Crystal, Space group, Case, lab value, Theory, Average volume per atom [A^3/atom]
Sr4V6O13, I-43m, -, -, PBE+U, 19.0
Pb3Sn3STe5, "Pmmm, orthorhombic", -, -, r2SCAN, 32.4
SnHfO2S, "P4/mmm, tetragonal", at 6 GPa, -, PBEsol, 16.1
Li2SrNb2O7, "I4/mmm, tetragonal", -, volume 11.76 Å³/atom (diffraction), PBE, 12.1
LuMg2, "Fd-3m, cubic", -, -, MACE-MPA-0 (machine-learned potential), 25.1
WMo3O12, "Pm, monoclinic", +1.5% biaxial strain in the (001) plane, -, rev-vdW-DF2, 12.8
Li2Au3F6, "C2/m, monoclinic", -, -, SevenNet-l3i5 (machine-learned potential), 14.3
Zr4Se3S5, "Cm, monoclinic", -, -, PBE+D3(BJ), 22.9
Al2GaAs3, "Imm2, orthorhombic", -, -, GFN1-xTB (tight binding), 22.4
alpha-gallium nitride, -, +1% biaxial strain in the (0001) plane, unstrained GaN (P63mc): volume 11.52 Å³/atom (diffraction), GFN1-xTB (tight binding), 13.2
PbZrO3 (lead zirconate), "Amm2, orthorhombic", -1% biaxial strain in the (001) plane, unstrained PbZrO3 (Amm2): volume 14.36 Å³/atom (diffraction), PBE, 14.8
Na2Zn3Te4, "P-43m, cubic", +0.5% biaxial strain in the (111) plane, -, LDA, 28.5
CoPt3Ge2Si2, "Pm, monoclinic", -, -, MACE-MPA-0 (machine-learned potential), 15.1
Sb2Te3 (antimony telluride), "R-3m, rhombohedral", +1% biaxial strain in the (0001) plane, "unstrained Sb2Te3 (R-3m): volume 31.97 Å³/atom (302 K, diffraction)", r²SCAN+D3(BJ), 33.0
Sr2IrO4 (distrontium iridium tetroxide), "I4/mmm, tetragonal", -, Sr2IrO4 (I41/acd): volume 13.89 Å³/atom (diffraction), LDA, 13.3
Hf2VO6, P-3m1, -, -, PBEsol, 10.0
FeCoPt, "C2/m, monoclinic", +1% biaxial strain in the (100) plane, -, LDA, 12.3
In4PbTe3, "I4/mcm, tetragonal", -, -, PET-OMAD-S (machine-learned potential), 29.3
WTa3S3Se5, "Pm, monoclinic", -, -, vdW-DF, 23.0
RhCuAl4, "P4/mmm, tetragonal", -, -, PBEsol, 16.3
PtNiSi, "F-43m, cubic", -, -, LDA, 13.9
Ta3C2, R3m, -, -, SCAN, 12.6
BaPtP, P213, +1.5% uniaxial strain along [111], -, PET-OMAD-S (machine-learned potential), 23.1
CuAl3, Pm-3m, -, -, WC, 14.7
CsHgBr3, "Pm-3m, cubic", -, volume 38.42 Å³/atom (diffraction), r2SCAN, 35.3
W3MoGeSi7, "Pm, monoclinic", -2% biaxial strain in the (010) plane, -, r2SCAN, 13.2
BaPbH6, R-3m, at 16 GPa, -, WC, 10.1
marcasite-type RuAs2, Pnnm, +2% biaxial strain in the (001) plane, unstrained RuAs2 (Pnnm): volume 16.61 Å³/atom (diffraction), PBE, 17.7
MgC2, I4/mmm, -, -, PET-MAD-S 1.6 (machine-learned potential), 12.4
BiFeO3 (bismuth ferrite), "P4mm, tetragonal", +1% biaxial strain in the (001) plane, "unstrained BiFeO3 (R3c): volume 12.40 Å³/atom (10 K, diffraction)", rev-vdW-DF2, 13.2
cristobalite-type BPO4, I-4, -1% biaxial strain in the (001) plane, unstrained BPO4 (I-4): volume 10.38 Å³/atom (diffraction), PBE, 10.9
ZnZrH6, "R-3m, rhombohedral", at 20 GPa, -, PET-OMat-S (machine-learned potential), 6.0